DFT results

Crystal, Symmetry, System, Method, Result, experiment
strontium gallium tantalate, I4/m, -, "r2SCAN with independent particles and HSE06's gap, at long wavelengths", Δn(ω→0) in the IPA 0.007; n(0) (IPA) 1.99, -
Ti8N7, Fm-3m, -, r²SCAN, B0 264 GPa, -
NbCuO₃F, P1̄, "temperature: 300, mass of: Cu, mass: 200.0", "Boltzmann equation in the hybrid HSE06, with Cu's mass set to 200", "mean relative phonon linewidth at 300 K (BTE, HSE06, one element's mass changed) 2.04 %; relative coherence contribution to the lattice thermal conductivity at 300 K (BTE, HSE06, mass of one element modified) 4.73 %; relative contribution of four-phonon processes to the scattering of heat-carrying modes at 300 K, from the HSE06 Boltzmann transport equation with the atomic mass of one element modified 10.2 %; phonon mean free path at 50% cumulative lattice thermal conductivity at 300 K (BTE, HSE06, one element's mass changed) 33.4 nm", -
NbTiC₂, R3̄m, -, r²SCAN, "r2SCAN resistivity of a square wire of width 8 nm at 300 K, including any spin-orbit correction 32.7 μΩ-cm; electron Drude lifetime τD at T = 300 K from r2SCAN, with spin–orbit correction if any 7.4 fs; phonon-limited resistivity at 77 K from the Ziman formula (r2SCAN, including any spin-orbit correction) 1.41 μΩ-cm; unscreened plasma frequency (r2SCAN, spin-orbit corrected where applicable) 5.92 eV; temperature coefficient of the phonon-limited resistivity at 300 K 0.465 % per K; ρ_max/ρ_min over directions (r2SCAN, SOC-corrected where applicable) 1.06", -
MoNb₃S₈, Pm, -, optB86b-vdW, V/N 18.8 Å3/atom, -
Ga₃Te₄, P4̄3m, -, r2SCAN+rVV10, density 5.50 g/cm3; ΔE vs. competing phases 105 meV per atom; cohesive energy 3.02 eV/atom; total DOS at the Fermi energy 0.44 per eV per atom, -
NbZr₄N₄, I4/m, -, r²SCAN, V/N 13.0 Å3/atom, -
Pb₂OSe, C2/c, -, r²SCAN, theoretical minimum direct energy gap 1.12 eV, -
V₃SnO₉, P1̄, -, r2SCAN+U, density 3.81 g/cm3; ΔE vs. competing phases 27 meV per atom, -
Zr₂MnO₆, C2/m, -, r2SCAN+U, total magnetic moment per atom 0.33 Bohr magnetons per atom, -
Zr5Si3B, P63/mcm, (21-30) surface, r²SCAN, surface energy 2.00 J/m², -
YAP (yttrium orthoaluminate), -, -, HSE, maximum directional lattice thermal conductivity κ_lat at T = 300 K (BTE with HSE06 force constants) 11.88 W/m·K; increase in lattice thermal conductivity on isotopic purification at 300 K (HSE06) 0.26 %, -
orthorhombic RbBF4, Pnma, -, HSE, total magnetic moment per atom 0.00 Bohr magnetons per atom, -
Bi₄Mg₅Ca, P3̄m1, -, r2SCAN+rVV10, density 5.78 g/cm3; ΔE vs. competing phases 1 meV per atom; cohesive energy 2.65 eV/atom, -
V₄CaO₆, Cmcm, -, r²SCAN, ΔEf -2.65 eV/atom, -
Ba2CdGe3, C2/m, -, r²SCAN, V/N 29.2 Å3/atom, -
Zn2Sn2Sb3P, C2, -, "AMSET without the carriers' screening of phonons (r2SCAN's bands fitted to HSE06's, with spin-orbit coupling)", "S (AMSET, ne = 10¹⁹ cm⁻³, T = 600 K) -251 uV/K; polar optical phonon scattering rate of electrons in the pure crystal at 600 K 10.5 per ps; polar optical phonon (POP) fraction of intrinsic electron scattering at 600 K 77 %", -
ilmenite-type manganese metastannate(0001) surface, R3̄, -, r²SCAN, surface energy 0.72 J/m², -
Ru₄Cu₃LaO₁₂, Im3̄, -, "Meep, on r2SCAN", extinction ratio of the wire grid at 193 nm 31.5 dB; pass-axis transmittance of the wire grid at 193 nm 30 %, -
InZnAsS, R3m, -, r²SCAN, V/N 24.3 Å3/atom, -
InSiS₃, P3̄1m, temperature: 300, "Boltzmann equation in PET-MAD, on a structure that the potential relaxed and DFT didn't", "direction-averaged lattice thermal conductivity at 300 K from the phonon BTE with a machine-learning interatomic potential 5.07 W/m·K; MLIP-BTE lattice thermal conductivity κL in the best-conducting direction at 300 K 6.74 W/m·K; MLIP-BTE phonon thermal conductivity at 300 K, minimised over all directions 1.74 W/m·K; ratio of largest to smallest principal lattice thermal conductivity at 300 K from the phonon Boltzmann equation with a machine-learnt potential 3.88; mean lattice contribution to the thermal conductivity at 300 K with all elements monoisotopic (Boltzmann equation, machine-learnt potential) 5.10 W/m·K; average phonon linewidth as a percentage of frequency at 300 K from a BTE calculation with a machine learning potential (MLP) 2.01 %", -
CuSrSF, P4/nmm, -, HSE, theoretical Eg 2.96 eV, band gap = 3.1 eV
Zn₄OsSc₅, R3̄m, spin-orbit: if heavy, "the bands' velocities (r2SCAN, with PBEsol's spin-orbit correction)", "unscreened plasma frequency (r2SCAN, spin-orbit corrected where applicable) 3.61 eV", -
Ba3Zr2O7, I4/mmm, -, r2SCAN0, theoretical minimum direct energy gap 6.03 eV; density 6.17 g/cm3; ΔE vs. competing phases -1 meV per atom, -